Calculated properties

formula & symmetry & system & method & remark & theoretical minimum direct band gap [eV] & experiment \\
\hline
rock-salt BaS & - & +1% [001] uniaxial strain & GGA-PBE & - & 2.311 & unstrained BaS (NaCl structure, Fm-3m): smallest direct gap 3.94 eV (2 K, at X) \\
Li$_{2}$TaSbO$_{6}$ & R3 & [0001], [11-20] shear strain component = +1.5% & HSE06@PBE & - & 5.314 & - \\
Li$_{2}$TiWO$_{6}$ & R3 & 3 GPa & HSEsol & - & 5.005 & - \\
CsRbZrCl$_{6}$ & F-43m & +1.6% [110] uniaxial strain & HSE06@PBE & - & 5.361 & - \\
ScGaAlN3 & I4mm & -2% biaxial strain in the (001) plane & HSE06 & - & 1.926 & - \\
LaOBiSe$_{2}$ & P4/nmm & in the unit cell of LaOBiS$_{2}$ & HSE03 & - & 0.636 & - \\
ordered Sn$_{0.25}$Si$_{0.75}$O$_{2}$ & C2/m & -1% (010) biaxial strain & GLLB-SC & - & 6.106 & - \\
SnSi$_{11}$ & Cm & +1.5% (001) biaxial strain & HSE06@PBE & doubtful: the step to a band edge, which was taken from another method's bands, may not hold here & 0.881 & - \\
MgGeN2 & P3m1 & - & GW (G0W0@PBE) & - & 1.300 & MgGeN2 (Pna21): band gap 4.28 eV (film, optical transmittance) \\
K$_{2}$NaCl$_{3}$ & P-3m1 & -1.2% (0001) biaxial strain & GW (G0W0@PBE) & - & 7.912 & - \\
ordered Hf$_{0.5}$Zr$_{0.5}$S$_{0.5}$Se$_{1.5}$ & P3m1 & +1.5% (0001) biaxial strain & GW (G0W0@PBE) & - & 1.674 & - \\
Ga3PAs2 & Cm & +2.4% uniaxial strain along [001] & GGA-PBE & - & 0.426 & - \\
BaMn$_{2}$Bi$_{2}$ & I4/mmm & +3.6% (100) biaxial strain & r²SCAN & - & 0.396 & - \\
InVO$_{4}$ & P-42$_{1}$m & - & PBE0 & - & 3.225 & - \\
15R-ZnS & R3m & - & LDA & - & 2.018 & ZnS (β, F-43m): band gap 3.6 eV (0 K) \\
HgPb2TeO6 & Fm-3m & - & GGA-PBE & - & 0.244 & - \\
cubic BaZrO$_{3}$ & Pm-3m & - & GGA-PBEsol & - & 3.343 & smallest direct gap 5.3 eV (cubic perovskite, Γ-Γ) \\
RbBF$_{4}$ & P4/mbm & - & LDA & doubtful: it relaxed to a cell whose proportions differ from the given one's by over 8% & 7.315 & - \\
Mg7ZnO8 & Cmmm & -2.25% uniaxial strain along [100] & HSE06@PBE & - & 6.289 & - \\
Cs2BaSnI6 & P4/m & -1% biaxial strain in the (001) plane & GGA-PBEsol & - & 1.526 & - \\
polar orthorhombic HfO$_{2}$ & Pca2$_{1}$ & [100] axis strained by +2%, remaining dimensions unchanged & HSE06@PBE & - & 6.523 & unstrained HfO2 (monoclinic, P21/c): smallest direct gap 5.61 eV (powder, 300 K, diffuse reflectance) \\
SiO2 & P6222 & +1% biaxial strain in the (0001) plane & r²SCAN & - & 6.361 & unstrained SiO2 (P42/mnm): optical gap 8.75 eV (single crystal, 290 K, optical absorption threshold) \\
In3BN4 & Pm & - & GW (G0W0@PBE) & - & 0.590 & - \\
Mo2S3Se & P21/m & - & PBE+D3(BJ) & - & 1.282 & - \\